Simulation summary

We ran G0W0 from PBE on antifluorite K2S (at the r2SCAN+rVV10 geometry) and found that its calculated band gap is 4.14 eV. We ran SCAN on Pb4V2O4(Se2O5)(SeO3)4 (Fdd2) and found that its calculated band gap is 2.56 eV. When NaCaB5O6(OH)6·5H2O (P-1) is calculated with HSE06+D3, the calculated band gap is 7.13 eV. When Li2B4O7 (I41cd) is calculated with vdW-DF-cx, the calculated band gap is 6.18 eV. When it is measured, the optical gap is 7.3 eV (absorption edge). We ran G0W0 from r2SCAN+U on MnWO4 (P2/c) (r2SCAN+U relaxed structure) and found that its calculated band gap is 3.42 eV. When rock-salt BaS (Fm-3m) (at the r2SCAN+rVV10 geometry) is calculated with G0W0 from r2SCAN, plus r2SCAN's shift by spin-orbit coupling, the calculated band gap is 3.83 eV. Measurements on BaS (Fm-3m) find a band gap of 3.78 eV. When zabuyelite (Li2CO3) (C2/c) is calculated with BEEF-vdW, the calculated band gap is 5.29 eV. In the lab, it shows an optical gap of 7.5 eV (roughly, between 7.1 and 7.6 eV by the onset's assumed shape, at 295 K, by reflection electron energy loss spectroscopy). We ran evGW0 on Ga4SnS7 (Pc) (on the r2SCAN structure) and found that its calculated band gap is 3.93 eV. As measured, it has a band gap of 3.1 eV. We ran rVV10 on MgBr2 (P-3m1) and found that its calculated band gap is 3.83 eV. Experimentally, it has a band gap of 8.2 eV. We ran PBE on Mn3O4 (I4_1/amd) and found that its calculated band gap is 0.88 eV. When Sc3CrO6 (R-3) is calculated with LDA, the calculated band gap is 1.68 eV. When La10OSe14 (I4_1/acd) (at the r2SCAN+rVV10 geometry) is calculated with HSE06, the calculated band gap is 2.28 eV. We ran G0W0 from r2SCAN on CsLaP4O12 (P2_1) (r²SCAN-relaxed geometry) and found that its calculated band gap is 9.04 eV. When NiSO4 (Cmcm) is calculated with HSE06, the calculated band gap is 4.99 eV. We ran PBE0 on BiPS4 (Ibca) and found that its calculated band gap is 3.16 eV. We ran HSEsol on Pb3BiV3O12 (Cc) and found that its calculated band gap is 3.73 eV.